Calculated properties

NiPt (P-3m1) / PBEsol / cell volume per atom: 13.1 A^3/atom
Ba<sub>2</sub>YCu<sub>3</sub>O<sub>8</sub> (P4/mmm), under biaxial strain of -0.75% in the (100) plane / PET-OMat-S (machine-learned potential) / cell volume per atom: 12.7 A^3/atom
LaB<sub>6</sub> (Pm-3m), 4 GPa / PBEsol / cell volume per atom: 9.9 A^3/atom; vs observed: LaB6 (Pm-3m) at ambient pressure: volume 10.26 Å³/atom (diffraction)
Y3Sc2In3N8 (Pm) / PBE / cell volume per atom: 16.4 A^3/atom
Ir<sub>3</sub>Co<sub>7</sub> (P3m1), 2.5 GPa / PET-OMat-S (machine-learned potential) / cell volume per atom: 12.1 A^3/atom
Ta<sub>6</sub>NbC<sub>7</sub> (R-3m), 3 GPa / MACE-MPA-0 (machine-learned potential) / cell volume per atom: 11.1 A^3/atom
Na<sub>4</sub>Ag<sub>4</sub>Se<sub>2</sub>TeS (I4mm), -0.8% strain applied along the [100] axis / LDA / cell volume per atom: 20.5 A^3/atom
Hf3ZrC2N2 (I4/mmm), -2.25% biaxial strain in the (001) plane / SevenNet-0 (machine-learned potential) / cell volume per atom: 11.9 A^3/atom